{"formula": "MoCo2Pt", "sg": "I4/mmm", "case": "at 7.5 GPa", "xc": "GGA-PBEsol", "density of states within about 0.4 eV of the Fermi level [states/eV per atom]": 1.165, "largest spin moment on one atom [μB]": 0.777}
{"formula": "orthorhombic gallium scandium nitride GaSc2N3", "sg": "Amm2", "xc": "HSE", "theoretical band gap [eV]": 2.20}
{"formula": "C8H6CrS4", "sg": "P-1", "xc": "r²SCAN+rVV10", "density [g/cm³]": 1.682, "mean distance to the nearest neighbour [Å]": 1.320, "lattice constant a [Å]": 6.964, "lattice constant b [Å]": 7.343, "mean distance from the S site to its first shell of neighbours [Å]": 1.556}
{"formula": "triclinic Cu3As2O8", "sg": "P-1", "case": "uniaxially strained by -1.5% along [100]", "xc": "GGA-PBEsol", "remark": "not the ground state", "volume [Å³ per atom]": 11.8, "expt.": "unstrained Cu3As2O8 (P21/c): volume = 11.85 Å³/atom (diffraction)"}
{"formula": "orthorhombic lead bromochloride (PbBrCl)", "sg": "Cmmm", "xc": "GLLB-SC", "mean electron mass [electron masses]": 0.38}
{"formula": "FeNi9Zn2", "sg": "P4/mmm", "xc": "PET-OMat-S (machine-learned potential)", "volume [Å³ per atom]": 11.2}
{"formula": "rhombohedral ordered Cd0.6Hg0.2Zn0.2S", "sg": "R3m", "xc": "r²SCAN", "energy of formation [eV per atom]": -0.69}
{"formula": "tetragonal ZrVCN", "sg": "P4mm", "case": "with the lattice vectors of TiZrCN", "xc": "GGA-PBEsol", "remark": "doubtful: two programs disagree under PBEsol", "reflectance at 589 nm [%]": 40.46, "extinction coefficient at 589 nm": 2.069}